Computed values

Crystal, Symmetry, System, Method, Remark, Result, expt.
beta-SnF2, -, -, rev-vdW-DF2, -, average volume per atom 17.3 Å3/atom, volume = 18.11 Å³/atom (diffraction)
HgTe, F-43m, -, PET-MAD-S 1.6+D3(BJ) (machine-learned potential), -, bulk modulus 41 GPa, bulk modulus = 42.3 GPa (zincblende)
InAu3, Fm-3m, -, PBEsol, -, E_f -0.10 eV atom⁻¹, -
Pb3ZrTi2O9, Pmm2, +3% biaxial strain in the (100) plane, LDA, -, average volume per atom 13.4 Å3/atom, -
VSSe, P-6m2, -, PBE+D3(BJ), -, density of states within about 0.2 eV of the Fermi energy 0.492 states/eV per atom; spin polarisation in the vicinity of the Fermi level -26.87 %; maximum local spin moment 0.754 μ_B, -
MoTiNa2O6, R3, +1.5% isotropic strain within the (0001) plane, PBEsol, doubtful, conduction-band effective mass 1.43 m₀, -
SnGe2SiO8, Cmmm, "-1.5% uniaxial strain along [100], other dimensions held", PBEsol, -, theoretical bandgap energy 1.93 eV, -
NbOI2, C2, uniaxial [001] strain of -2%, r2SCAN+rVV10, -, strain energy Es 3.255 meV per atom; uniaxial tensile stress (negative in compression) -1.967 GPa, -